compound, space group, experiment, functional, result
BaPdBi2, Cmcm, -, r²SCAN+rVV10, enthalpy of formation -0.76 eV atom⁻¹
ordered Hg0.5Cd0.5Te, P-4m2, -, r²SCAN+rVV10, average Bader charge of Hg 0.18 e; average Bader charge of Cd 0.59 e; average Bader charge of Te -0.39 e
Y2RhGe2, C2/m, -, r²SCAN, interband imaginary permittivity ε″ at 3 eV 12; interband imaginary permittivity ε″ at 5 eV 9.1
ordered K0.6Na0.4I, Immm, -, r²SCAN+rVV10 shifted to the HSE06 gap, photon energy at which the direct absorption coefficient reaches 1 μm⁻¹ 4.84 eV; computed energy difference ΔE (absorption onset minus band gap) 0.04 eV; photon energy at which the direct absorption coefficient reaches 10 μm⁻¹ 5.69 eV; 589 nm absorption coefficient due to k-conserving transitions 0.00 per μm; ideal solar conversion efficiency of a 0.5 micron thick PV cell without phonon-assisted absorption 0.0 %
TaI2Cl2, Immm, -, HSE, computed Eg (direct) 2.01 eV; bandgap calculated with spin–orbit coupling (SOC) 1.93 eV; computed direct band gap with SOC 1.93 eV
MgRuTeO6, P42nm, -, r²SCAN, average electron effective mass 6.70 mₑ
Ag9ZnIn2, P4/mmm, -, r²SCAN, cell volume per atom 17.7 Å³/atom
NiRh3, P4/mmm, -, r²SCAN, hyperbolic bandwidth 0.00 eV; average interband contribution to Im(ε) in the 800–2500 nm range 93
Rh2HfSi, Cmcm, -, r²SCAN, mean Rh Bader volume 18.1 Å^3; mean Hf Bader volume 12.8 Å^3; mean Si Bader volume 11.5 Å^3
Th2Te3O11, P21/c, "volume = 13.53 Å³/atom (293 K, diffraction)", r²SCAN, cell volume per atom 13.7 Å³/atom
LaMg2GeN, Cmcm, -, r²SCAN, wavelength of the reflectance dip 420 nm; reflectivity at the dip 39 %
MnCoIrSi, F-43m, -, r²SCAN, μ_0M_s 1.18 T; spin polarization at the Fermi level 100 %